First-principles data

HSE06@PBE gives Al2 In1 N3 (P-3m1, trigonal) (biaxially strained by +2% in the (0001) plane) a computed direct band gap of 3.454 eV.
HSE06 hybrid DFT gives a two-dimensional crystal of Bi1 Nb1 O6 Sn2 a computed direct band gap of 3.852 eV.
rev-vdW-DF2 gives Cs2AgAlF6 (Fm-3m) a computed direct band gap of 3.462 eV.
r2SCAN meta-GGA gives KSrZrNbO6 (P4/nmm) (+1.5% biaxial strain in the (001) plane) a computed direct band gap of 1.368 eV.
Measurements on ZrO2 (tetragonal, P42/nmc) find a smallest direct gap of 5.87 eV (film, nanostructure, 5 nm layers in Al2O3 nanolaminate, Al2O3 absorption subtracted, optical transmission and reflection). HSE06@PBE gives ZrO2 (P42/nmc) (+1.5% biaxial strain in the (110) plane, other dimensions held) a computed direct band gap of 6.073 eV.
DFT (PBEsol) gives Ga1 Mg1 O4 Sc1 (R3m, rhombohedral) a computed direct band gap of 3.279 eV.
DFT (PBEsol) predicts that Ba2 O6 Sr1 Te1 (R-3, rhombohedral) has a computed direct band gap of 3.587 eV.
r2SCAN+D4 gives Al1 As2 Ga3 P2 (Cm, monoclinic) a computed direct band gap of 1.733 eV.
DFT (PBEsol) predicts that Sc3InN4 (R-3m) (-1.5% uniaxial strain along [0001]) has a computed direct band gap of 1.654 eV.
HSE03 gives Bi1 Sb1 Te3 (R3m, rhombohedral) (under +1.5% shear between [11-20] and [1-100]) a computed direct band gap of 0.282 eV.
In experiments on unstrained GaN (wurtzite, P63mc), the band gap is 3.44 eV (300 K). GW (G0W0 from PBE) predicts that gallium(III) nitride (+0.5% uniaxial strain parallel to [11-20]) has a computed direct band gap of 3.009 eV.
HSE06@PBE predicts that Bi1 Cs1 O2 (C2/c, monoclinic) has a computed direct band gap of 3.438 eV.
Measurements on ScN (Fm-3m) find a smallest direct gap of 2.1 eV (rock-salt). HSE06 hybrid DFT gives rock-salt scandium mononitride (Fm-3m, cubic) (remark: doubtful: the step to a band edge, which was taken from another method's bands, may not hold here) a computed direct band gap of 2.021 eV.
As measured, MgO (rock-salt, Fm-3m) has a band gap of 7.8 eV (approximate). GW (G0W0 from LDA) gives MgO (F-43m) a computed direct band gap of 6.198 eV.
DFT (PBEsol) gives Ge1 P4 Si1 Zn2 (Pc, monoclinic) a computed direct band gap of 1.241 eV.
HSE06 hybrid DFT predicts that Ga2 In1 O6 Sc1 (R3, rhombohedral) has a computed direct band gap of 4.575 eV.
GLLB-SC gives layered lithium cobaltate a computed direct band gap of 2.599 eV.
GW (G0W0 from PBE) gives Ga1 O3 Sc1 (P3m1, trigonal) (cell parameters taken from AlScO3) a computed direct band gap of 3.630 eV.
DFT-LDA predicts that rock-salt sodium hydride (+1.2% uniaxial strain parallel to [001]) has a computed direct band gap of 4.362 eV.
mBJ gives Al2PAs (R3m) a computed direct band gap of 2.846 eV.
HSE06 hybrid DFT gives half-Heusler titanium nickel stannide a computed direct band gap of 1.595 eV.
r2SCAN+rVV10 gives Ba2 O9 Sr1 Ti3 (Pm, monoclinic) (biaxially strained by +1.2% in the (001) plane) a computed direct band gap of 2.661 eV.
HSE06@PBE gives anti-K2NiF4-type Ca4As2O (-1% uniaxial strain parallel to [001]) a computed direct band gap of 2.373 eV.
HSE06 hybrid DFT predicts that Hf1 O6 Pb2 Sn1 (I4mm, tetragonal) has a computed direct band gap of 3.829 eV.
r2SCAN meta-GGA predicts that ordered Mg0.5Hg0.5Se (P3m1, trigonal) has a computed direct band gap of 0.665 eV.
HSE06 hybrid DFT predicts that Al2 As2 Ga1 P1 (P3m1, trigonal) (biaxially strained by -3.6% in the (0001) plane) has a computed direct band gap of 2.484 eV.
HSE06 hybrid DFT gives Pb2TiSiO6 (Fm-3m) a computed direct band gap of 2.919 eV.
HSE06@PBE gives a sheet of Bi2Se2Te (-2% biaxial strain in its plane) a computed direct band gap of 1.810 eV.
HSE06 hybrid DFT gives K2 O7 Zn6 (P42/mnm, tetragonal) ((100)-plane biaxial strain: +1.5%, cell clamped out of plane) a computed direct band gap of 2.454 eV.
GLLB-SC gives ordered Sn0.625Ge0.375O (Cm, monoclinic) (at 1 GPa) a computed direct band gap of 2.860 eV.
PBE0 gives La2 Nb1 O8 Ta1 (P2, monoclinic) (+1% uniaxial strain parallel to [001]) a computed direct band gap of 6.041 eV.
When LaNbO4 (C2/c) is measured, the optical gap is 4.35 eV (from a fit that allows for excitons, at an unstated temperature, by diffuse reflectance, on a powder). HSEsol predicts that lanthanum orthoniobate (P-4m2, tetragonal) has a computed direct band gap of 3.235 eV.